DFT results

DFT-LDA gives Mg$_3$NCl$_2$I in Pm a volume of 23 Å³/atom.
HSE predicts that L12-ordered PtFe$_3$ (+3% biaxial strain in the (111) plane, other dimensions held) (remark: doubtful: the cells may be in different spin or electronic states, so their differences needn't come from the stated change) has a lowest optical phonon at the zone centre (negative if imaginary) of 130.4 cm⁻¹.
BEEF-vdW predicts that GeHf3C3Sn in Amm2 has a formation energy of 0.2 eV/atom.
HSE predicts that In3Sn in Pm-3m (remark: doubtful) has a density of states within about 0.2 eV of the Fermi level of 0.395 states/eV per atom and a mean Fermi velocity of 10.76 10⁵ m/s.
HSE06+D3 predicts that TiP$_2$O$_6$F$_2$ in P$\bar{3}$m1 has a lattice constant a of 5.217 Å, a density of 2.857 g/cm³, a mean distance to the nearest neighbour of 1.546 Å and a mean distance from P to its 4 nearest neighbours of 1.510 Å.
In experiments on Sc2O3 (Ia-3), the volume is 11.80 Å³/atom (diffraction). r²SCAN predicts that Gd2S3-type scandium(III) oxide in Pnma has a volume of 10 Å³/atom.
HSE gives Cd$_3$BeTe$_3$S in Cm a calculated band gap of 1.8 eV.
HSE predicts that AlAgSiTe$_4$ in I$\bar{4}$ has a calculated band gap of 1.9 eV.
In the lab, unstrained NbRu2Al (Fm-3m) shows a volume of 14.43 Å³/atom (diffraction). rev-vdW-DF2 predicts that NbRu2Al in Fm-3m (+0.5% biaxial strain in the (001) plane) has a volume of 15 Å³/atom.
CHGNet 0.3.0 (machine-learned potential) gives L10 AgPd in P4/mmm (1 + 1 superlattice) a volume of 17 Å³/atom.
HSE06+D3 gives TeP$_2$O$_6$F$_2$ in P$\bar{3}$ (+1% biaxial strain in the (0001) plane, other dimensions held) a calculated band gap of 5.1 eV.
As measured, KAuF4 (I4/mcm) has a volume of 17.01 Å³/atom (diffraction). r²SCAN gives KAuF4 in I4/mcm a volume of 17 Å³/atom.
MS2 predicts that Ta2MoPd in Fm-3m (on the lattice of Hf2MoPd) has a density of states within about 0.2 eV of the Fermi level of 1.076 states/eV per atom and a mean Fermi velocity of 3.381 10⁵ m/s.
r²SCAN+rVV10 gives SnTiTe$_4$ in P3m1 a density of states within about 0.2 eV of the Fermi level of 0.426 states/eV per atom.
GGA-PBEsol gives Ba2LuPO6 in Fm-3m (remark: without LO-TO splitting) a highest zone-center phonon frequency of 751 cm-1.
r²SCAN predicts that Al2B4N5Sb in R3 (remark: without LO-TO splitting) has a highest zone-center phonon frequency of 1134 cm-1.